DFT results

LiSc(SO₄)₂ (P4̄, #81)
functional: HSE06
theoretical E_gap: 6.5 eV

NaHgI (P4/nmm, #129)
functional: r2SCAN+rVV10
theoretical E_gap: 0.0 eV

BiCl₃ (bismuth chloride) (Cmcm, #63)
functional: HSE06
theoretical E_gap: 3.8 eV

β-silicon nitride
functional: DD-r2SCANH
theoretical E_gap: 7.0 eV
measured: Si3N4 (amorphous): band gap = 5.0 eV (298 K)

ordered Hf₀.₇₅Zr₀.₂₅OSe (R3, #146)
functional: HSE06
theoretical E_gap: 3.1 eV

NiP₈ (Cm, #8)
functional: r2SCAN+rVV10
theoretical E_gap: 0.0 eV

MgHfN2 (I41/amd)
functional: r2SCAN+rVV10
theoretical E_gap: 1.1 eV

Ca₄GeS₅ (Imm2, #44)
functional: HSE06
theoretical E_gap: 1.7 eV

PbMgAu₂S₄ (I4̄, #82)
functional: HSE06
theoretical E_gap: 0.0 eV

Y₂P (R3̄m, #166)
functional: r2SCAN+rVV10
theoretical E_gap: 0.0 eV

NaLiZn2Bi2 (P-3m1)
functional: HSE06
theoretical E_gap: 0.0 eV

M'-lutetium tantalate
functional: HSE06
theoretical E_gap: 5.8 eV

TiTa₄C₅ (I4/m, #87)
functional: r2SCAN
theoretical E_gap: 0.0 eV

Ba₇HfSn₆O₂₁ (R3̄m, #166)
functional: HSE06
theoretical E_gap: 3.1 eV

Sr₂InI₄Br (I4/mcm, #140)
functional: r2SCAN+rVV10
theoretical E_gap: 3.2 eV

Hf₂V₃Os (P6₃/mmc, #194)
functional: r2SCAN
theoretical E_gap: 0.0 eV

Rh₄Ge₃Te₅ (R3, #146)
functional: r2SCAN
theoretical E_gap: 0.0 eV

NaBaCoH6 (F-43m)
functional: PBEsol
theoretical E_gap: 1.8 eV

BaIF (barium fluoroiodide) (Pnma, #62)
functional: HSE06
theoretical E_gap: 5.5 eV

rhombohedral boron monosulfide
functional: r2SCAN+rVV10
theoretical E_gap: 2.2 eV
measured: band gap = 3.1 eV (rhombohedral layered r-BS, powder, 300 K, UV-visible absorption spectroscopy)

SnB4O7 (Pmn21)
functional: HSE06
theoretical E_gap: 4.8 eV

SnGeBrF₃ (P2₁, #4)
functional: r2SCAN+rVV10
theoretical E_gap: 3.7 eV

NaLaO₂ (sodium lanthanum oxide) (I4₁/amd, #141)
functional: GW (G0W0@r2SCAN)
theoretical E_gap: 5.3 eV

KAlSi₂O₆ (P1, #1)
functional: r2SCAN
theoretical E_gap: 5.0 eV

K₂GeTe₃ (P1̄, #2)
functional: G0W0 with spin-orbit coupling
theoretical E_gap: 1.8 eV

SbSiSe3 (R-3)
functional: G0W0 with spin-orbit coupling
theoretical E_gap: 1.1 eV

Li3BaCd2 (P6/mmm)
functional: PBEsol
theoretical E_gap: 0.0 eV

Na2HPO4 (Pmn21)
functional: HSE06
theoretical E_gap: 6.2 eV

NbZn2Ga (P4/mmm)
functional: r2SCAN
theoretical E_gap: 0.0 eV

Hg₂MoO₂F₄ (C2, #5)
functional: HSE06
theoretical E_gap: 3.1 eV

GaTe₄(NH₂) (P1, #1)
functional: HSE06+D3
theoretical E_gap: 1.4 eV

CaBr₂ (calcium bromide) (R3̄m, #166)
functional: HSE06
theoretical E_gap: 5.7 eV